With r2SCAN+rVV10, we obtain for CO$_2$ in Pa-3, no. 205 an electron effective mass of 0.69 m_e.

With DFT-PBEsol, we obtain for ZnH$_{12}$TeO$_9$ in R3, no. 146 (under an applied pressure of 3 GPa) a volume of 8 Å³/atom.

With DFT-r2SCAN, we obtain for UAsSb in P4/nmm, no. 129 a volume of 25 Å³/atom. In experiments on it, the volume is 24.32 Å³/atom (diffraction).

Calculations on ZrIrSb in P-62m with DFT-r2SCAN yield a density of 11.42 g/cm³, a mean distance to the nearest neighbour of 2.689 Å, a lattice constant a of 7.117 Å, a lattice constant c of 4.031 Å and a mean distance from the Sb site to its 4 nearest neighbours of 2.707 Å.

With HSE06+BSE, we obtain for AlO in Imm2 a binding energy of the lowest direct exciton of 1.003 eV and an energy of the lowest bright exciton of 2.356 eV.

With PET-MAD-S 1.6 (machine-learned potential), we obtain for Cu$_3$TaTi$_2$ in Cmmm, no. 65 a formation energy of 0.0 eV/atom.

Calculations on Cs3MnCl5 in I4/mcm with r2SCAN+rVV10 yield a calculated band gap of 4.0 eV.

With DFT-r2SCAN, we obtain for Cd3MgSe4 in R3m an electron effective mass of 0.13 m_e.

With DFT-PBEsol, we obtain for Cu$_2$SrO$_4$ in I4$_1$/a, no. 88 (+2.4% shear deformation between [110] and [001]) (remark: doubtful: two programs disagree under PBEsol) an electron effective mass of 7.32 m_e.

Calculations on Pb$_3$Sr in Pm-3m, no. 221 with GW (G0W0 from PBE) yield a calculated band gap of 0.0 eV. Measurements on Pb3Sr (Pm-3m) find a band gap of 0 eV (a metal, no gap).

With DFT-r2SCAN, we obtain for Ir$_7$Ge$_2$Si$_2$ in P3m1, no. 156 (lattice parameters set to Ni$_7$Ge$_2$Si$_2$ values) a calculated band gap of 0.0 eV.

Calculations on BiSnAu$_2$ in Cm, no. 8 with optPBE-vdW (remark: doubtful: it includes the strain energy of another functional's geometry) yield an energy relative to the Pmmn order of 3.775 meV/atom.

With PET-OMat-S (machine-learned potential), we obtain for Hf$_7$P$_3$ in P6$_3$mc, no. 186 a volume of 19 Å³/atom.

Calculations on MgPbSe2 in C2/m with PET-OMat-S (machine-learned potential) yield a volume of 25 Å³/atom.

Calculations on Sn$_2$Rh in Cmce, no. 64 (uniaxially strained by +2% along [100], zero transverse strain) with HSE12 (remark: doubtful: the average over energy may be far from the value at the Fermi level itself, and can even change the other way) yield a density of states within about 0.4 eV of the Fermi level of 0.267 states/eV per atom.

Calculations on Nb$_4$Ta$_5$ in I4/mmm, no. 139 (+1.5% [001] uniaxial strain) with PET-MAD-S 1.6 (machine-learned potential) yield an energy relative to the unstrained cell of 0.597 meV/atom and a uniaxial stress, positive in tension of 0.780 GPa.